Calculated properties

1. C<sub>26</sub>H<sub>10</sub>F<sub>4</sub>S<sub>4</sub> (space group P2<sub>1</sub>/c), at 1.5 GPa: rVV10 volume 10.4 Å³/atom; vs expt.: C26H10F4S4 (P21/c) at ambient pressure: volume = 11.46 Å³/atom (113 K, diffraction)
2. KRuBi2O6 (space group R3), -3.6% biaxial strain in the (0001) plane, other dimensions held: PET-OMat-S (machine-learned potential) energy relative to the unstrained cell 31.09 meV/atom, mean in-plane stress, positive in tension -9.382 GPa
3. infinite-layer LaNiO<sub>2</sub>, at 15 GPa: HSEsol net moment 0.24 μB/atom
4. TaCoNiAl<sub>5</sub> (space group Pmm2), on the lattice of TaNbNiAl5: HSE06 calculated band gap 0.00 eV
5. RbMgLiTe2 (space group I-4m2): DD-RSH-CAM calculated band gap 3.59 eV
6. BaPtGe (space group P213): PBEsol density of states within about 0.4 eV of the Fermi level 0.291 states/eV per atom
7. TaMo<sub>3</sub>Ni<sub>2</sub>Co<sub>2</sub> (space group Fmm2): PBEsol energy of formation -0.07 eV/atom
8. cobalt thiogallate (CoGa<sub>2</sub>S<sub>4</sub>) (space group P-3m1): rVV10+SOC density of states within about 0.2 eV of the Fermi level 0.242 states/eV per atom, largest spin moment on one atom 0.915 μB, largest orbital moment on one atom, in size 0.043 μB